Computed values

Crystal & Symmetry & Case & Theory & Remark & Calculated widest gap near the Fermi level [eV] & Calculated gap between filled and empty levels [eV] & expt. \\
\hline
orthorhombic barium cadmium selenide Ba2CdSe3 & Pnma & - & DFT (PBEsol) & - & 1.638 & 1.638 & - \\
α-TcCl3 & - & Se substitutional on Cl (Se_Cl) (site 2 of 3), substitution level 1/18 & HSE06 hybrid DFT & doubtful: the cells may be in different spin or electronic states, so their differences needn't come from the stated change & 1.074 & 1.074 & - \\
rhombohedral cadmium zinc telluride CdZn6Te7 & R3m & neutral vacancy on the Te sublattice (V_Te) (site 4 of 7), 42-atom supercell & HISS+SOC & - & 1.860 & 1.860 & - \\
triclinic Pb5SnSSe5 & P1 & - & GW (G₀W₀@r2SCAN) & - & 0.452 & 0.452 & - \\
tetragonal magnesium beryllium zinc oxide MgBeZn2O4 & I-42m & Au substitutional on Mg (Au_Mg), substitution level 1/4 & TASK & - & 1.772 & 0.000 & - \\
monoclinic LaAlGeO5 & C2/c & neutral vacancy on the Ge sublattice (V_Ge), 48-atom supercell & CAM-B3LYP & - & 8.848 & 8.848 & - \\
MoO3-II & P21/m & - & DD-r2SCANH & - & 3.859 & 3.859 & MoO3 (Pnma): band gap 2.8 eV (powder, diffuse reflectance) \\
InPS3Se & P1 & - & RS-DDH & - & 3.513 & 3.513 & - \\